DFT results

ordered In0.2Ga0.2Al0.6As (R3m), -0.75% biaxial strain parallel to (0001); PBE; mean atomic volume 24.4 Å³/atom
HfMoN2 (P63/mmc), at 4 GPa; SCAN; N(E) within ~0.2 eV of E<sub>F</sub> 0.503 states/eV per atom
4H-ZnS (P63mc); PBE; calculated minimum direct band gap 2.040 eV; vs expt.: band gap = 3.85 eV (4H)
ScNbSn<sub>4</sub> (F222, no. 22), +3% equibiaxial strain in (010), other strain components zero; PBEsol; N(E) within ~0.2 eV of E<sub>F</sub> 0.485 states/eV per atom; strain energy 28.90 meV atom⁻¹; average in-plane stress (tensile positive) 6.965 GPa
Ba<sub>3</sub>SrO<sub>2</sub>I<sub>4</sub> (Cm, no. 8), uniaxial strain ε = -1.2% along [010]; MACE-MPA-0 (machine-learned potential); strain energy 0.647 meV atom⁻¹; σ (uniaxial, tension positive) -0.474 GPa
Cd<sub>2</sub>Ti<sub>2</sub>P<sub>3</sub>Cl<sub>3</sub> (C2/m, no. 12); PBE+D3(BJ); m<sub>h</sub>* (harmonic average over directions) 0.741 m_e; shear modulus (VRH average) 17.10 GPa; VRH-averaged elastic modulus E 44.61 GPa; Poisson's ratio from the Hill-averaged bulk and shear moduli 0.304
ferroelectric orthorhombic hafnium(IV) oxide; HSE06@PBE; calculated minimum direct band gap 6.516 eV; vs expt.: HfO2 (monoclinic, P21/c): smallest direct gap = 5.61 eV (powder, 300 K, diffuse reflectance)
GaAlP<sub>2</sub> (R3m, no. 160), under biaxial strain of +4.5% in the (0001) plane; PBEsol; lowest zone-centre optic mode frequency (negative when imaginary) 92.13 1/cm
SnSi<sub>3</sub>O<sub>8</sub> (C2, no. 5), in the GeSi<sub>3</sub>O<sub>8</sub> lattice; RPBE; calculated minimum direct band gap 3.689 eV
caesium lead bromide (I4/mcm, no. 140); LDA (remark: doubtful: it includes the strain energy of another functional's geometry); heat of formation -1.51 eV per atom
Y<sub>3</sub>TlP<sub>4</sub> (Pm-3m, no. 221); PET-MAD-S 1.6 (machine-learned potential); heat of formation -1.27 eV per atom
Mg<sub>2</sub>Br<sub>3</sub>I (P3m1, no. 156), at 1 GPa; PBE+D3(BJ); a-axis length 3.867 angstrom; c 12.42 angstrom; calculated density 4.286 g/cm3; mean NN distance 2.704 angstrom; min. Mg–1NN distance 2.674 angstrom; longest center-to-vertex distance in the Mg coordination polyhedron 2.843 angstrom